Calculated properties

- tetragonal GaLa5Te8 (I-4), Sr replacing La (site 2 of 2), 1 out of 10: HSE06 theoretical widest gap near the Fermi level 0.895 eV, theoretical gap between filled and empty levels 0.000 eV
- triclinic ZnHg2Cd5S8 (P1), neutral Hg on the Cd site (site 3 of 5), supercell size: 32 atoms: evGW0@r2SCAN theoretical widest gap near the Fermi level 1.400 eV, theoretical gap between filled and empty levels 1.400 eV
- rhombohedral TaSe2H (R3m), neutral Se vacancy (site 2 of 2), supercell size: 28 atoms: M08-SO theoretical widest gap near the Fermi level 3.107 eV, theoretical gap between filled and empty levels 3.107 eV
- trigonal ZrI3 (P-31m), neutral interstitial N atom, supercell size: 24 atoms: rVV10 (remark: doubtful) theoretical widest gap near the Fermi level 0.234 eV
- MgS (Pmmn), Bi substituting for Mg (site 2 of 2), 1 in 24: evGW0@r2SCAN theoretical widest gap near the Fermi level 2.211 eV, theoretical gap between filled and empty levels 2.211 eV
- MgTi2O5 (C2/c), Sc substituting for Ti, 1 in 12: HSE06 theoretical widest gap near the Fermi level 2.446 eV, theoretical gap between filled and empty levels 1.895 eV, net spin moment of the cell 1 μB, largest spin moment on one atom 0.518 μB [experiment: undoped MgTi2O5 (Cmcm): band gap 3.6 eV (298 K)]
- CaAl2B2O7 (R32), In substituting for Al, 1 in 8: HISS theoretical widest gap near the Fermi level 6.937 eV, theoretical gap between filled and empty levels 6.937 eV
- rhombohedral Zn3CdMg3O7 (R3m), neutral Mg on the Zn site (site 1 of 3), supercell size: 42 atoms: DSH theoretical widest gap near the Fermi level 3.442 eV, theoretical gap between filled and empty levels 3.442 eV
- Rb2CdFCl3 (Immm): DD-RSH-CAM theoretical widest gap near the Fermi level 7.388 eV, theoretical gap between filled and empty levels 7.388 eV
- monoclinic NbTaO5 (C2), N replacing O (site 1 of 6), 1 out of 30: SOGGA11-X theoretical widest gap near the Fermi level 4.950 eV, theoretical gap between filled and empty levels 4.950 eV, net spin moment of the cell 1 μB, largest spin moment on one atom 0.573 μB
- alpha-V2Zn3O8, Co replacing Zn (site 1 of 2), 1 out of 6: HSE06 theoretical widest gap near the Fermi level 3.824 eV, theoretical gap between filled and empty levels 3.824 eV, net spin moment of the cell 3 μB, largest spin moment on one atom 2.685 μB [experiment: undoped V2Zn3O8 (Cmce): band gap 2.96 eV (powder, UV-vis absorption edge with integrating sphere)]
- Rb2LiVS4 (Fddd), Sn substituting for V, 1 in 4: DD-r2SCANH (remark: doubtful: the run may have ended in a false, metastable or unconverged electronic or spin state) theoretical widest gap near the Fermi level 2.603 eV, net spin moment of the cell 0.000 μB, largest spin moment on one atom 0.173 μB
- tetragonal BiGaPd2Ti2 (I-42d): RS-DDH theoretical widest gap near the Fermi level 0.597 eV, theoretical gap between filled and empty levels 0.597 eV
- delafossite LaCuO2 (R-3m), Rh substituting for Cu, 1 in 8: r2SCAN theoretical widest gap near the Fermi level 1.115 eV, theoretical gap between filled and empty levels 1.085 eV
- cubic Sn6SiO8 (F-43m), Bi replacing Sn, dopant: Bi, 8.33%: r2SCAN theoretical widest gap near the Fermi level 0.398 eV, theoretical gap between filled and empty levels 0.000 eV
- CuIrS2 (P21/m), Pt substituting for Ir, 1 in 8: HSE06 (remark: doubtful) theoretical widest gap near the Fermi level 1.255 eV, theoretical gap between filled and empty levels 0.000 eV